Calculated properties

Ca2NiN2 [C2/m] | DFT (r2SCAN) | average volume per atom: 15.0 A^3/atom; vs expt.: Ca2NiN2 (I4/mmm): volume = 15.56 Å³/atom (297 K, diffraction)
K2CdFCl3 [Immm, no. 71] | DFT (PBEsol) | conduction-band effective mass: 0.46 m₀